Simulation summary

crystal  symmetry  functional  remark  total magnetic moment per atom [Bohr magnetons per atom]  observed
ZnAlPSe  R3m  r²SCAN+rVV10  -  0.00  -
rhombohedral Tl₅Re₆Se₈Cl₇  No. 161  r²SCAN+rVV10  -  0.00  -
orthorhombic SrZrF₆ (strontium hexafluorozirconate)  No. 67  DFT (r2SCAN)  -  0.00  -
monoclinic Hg₇Cd₂₄PtTe₃₂  No. 3  r²SCAN+rVV10  -  0.00  -
tetragonal Li₂SrGeS₄  No. 121  HSE06+D3  -  0.00  -
C54 TiGe2  Fddd  DFT (PBEsol)  -  0.00  -
cubic YbB₁₂ (ytterbium dodecaboride)  No. 225  DFT (LDA)  -  0.00  -
rock-salt LuTe  Fm-3m  r²SCAN+rVV10  -  0.00  -
delafossite cuprous ferrite  -  r²SCAN+U+rVV10  -  0.00  saturation moment per atom 1.25 μB (delafossite, rhombohedral, powder, in a saturating field, 8 K, pulsed-field magnetization)
rhombohedral Bi₄Te₃Se₃  No. 160  vdW-DF-cx  -  0.00  -
tetragonal Sm₁₆WZn₇Sb₃₂  No. 121  r²SCAN+rVV10  4f moments left out  0.05  -
Ni2SbTe  P-6m2  r²SCAN+rVV10  -  0.00  -